When the point defect Ge_{Al} in V6AlSn [Pm-3] (1 out of 4) is calculated with DFT (r2SCAN), the lattice parameter a is 4.856 Å, the average distance from the impurity site to the 12 nearest atoms is 2.663 Å and the change in average atomic volume is -0.321 %.

Measurements on HfGeS (P4/nmm) find a = 3.61, c = 7.94 Å. When HfGeS [P4/nmm] is calculated with DFT (r2SCAN), the lattice parameter a is 3.617 Å and the c is 7.966 Å.